DFT results

| crystal | space group | case | measured | method | remark | result |
|---|---|---|---|---|---|---|
| LiLa2RuO6 | P21/c | - | ordered moment 2.2 μB (for Ru, give or take 0.2, by neutron diffraction) | PBEsol+SOC | not the ground state | maximum spin magnetic moment on a single atom 1.862 μ_B; largest absolute orbital contribution to an atom's magnetic moment 0.023 μ_B |
| L12 MnNi3 | Pm-3m | +1% uniaxial strain along [001] | unstrained MnNi3 (Pm-3m): ordered moment 3.18 μB (for Mn, ordered alloy, average Mn moment) | HISS | - | maximum spin magnetic moment on a single atom 4.063 μ_B |
| Sc2NbVO7 | #8 | - | - | r²SCAN | - | maximum spin magnetic moment on a single atom 1.460 μ_B |
| NaRuF6 | R-3 | - | - | r²SCAN+SOC | - | maximum spin magnetic moment on a single atom 2.184 μ_B; largest absolute orbital contribution to an atom's magnetic moment 0.032 μ_B |
| Cs2MoF5 | #123 | - | - | WC | not the ground state | maximum spin magnetic moment on a single atom 1.898 μ_B |
| VSeBr | #11 | - | - | HISS | - | maximum spin magnetic moment on a single atom 2.116 μ_B |
| MnTe | Cmc21 | - | MnTe (NiAs type, P63/mmc): ordered moment 5 μB (for Mn) | DD-RSH-CAM | - | maximum spin magnetic moment on a single atom 4.632 μ_B |
| Ba2CrSbSO5 | #107 | - | - | GGA-PBEsol | - | maximum spin magnetic moment on a single atom 2.489 μ_B |
| CeIrSi3 | I4mm | - | - | PBEsol+U | doubtful | maximum spin magnetic moment on a single atom 0.165 μ_B |
| RhO2F6 | #2 | at 8 GPa | - | r²SCAN+D3(BJ) | - | maximum spin magnetic moment on a single atom 1.202 μ_B |
| K2VCl3F | #71 | - | - | optB88-vdW | not the ground state | maximum spin magnetic moment on a single atom 2.617 μ_B |
| MnGa2S2Se2 | #1 | - | - | TASK | - | maximum spin magnetic moment on a single atom 4.457 μ_B |
| CdCoSnSe4 | I-4 | - | - | r²SCAN0 | not the ground state | maximum spin magnetic moment on a single atom 2.653 μ_B |
| GdAsO4 | I41/amd | - | - | PBEsol+U+SOC | - | maximum spin magnetic moment on a single atom 6.809 μ_B; largest absolute orbital contribution to an atom's magnetic moment 0.007 μ_B |
| Mn3Si | Fm-3m | - | ordered moment 0.19 μB (D0_3, for Mn, 4.2 K, B/D sites) | r²SCAN | doubtful: the run may have ended in a false, metastable or unconverged electronic or spin state | maximum spin magnetic moment on a single atom 1.652 μ_B |
| RuNO2F6 | #65 | at 6 GPa | - | r²SCANh | - | maximum spin magnetic moment on a single atom 1.856 μ_B |